DFT results

formula; space group; method; result; experiment
Ti2NbIr; P42/mmc; r2SCAN meta-GGA; ΔE_f -0.60 eV per atom; -
1T-TiTe2; P-3m1; r²SCAN+D3(BJ); volume per atom 27.0 Å^3/atom; volume 26.76 Å³/atom (diffraction)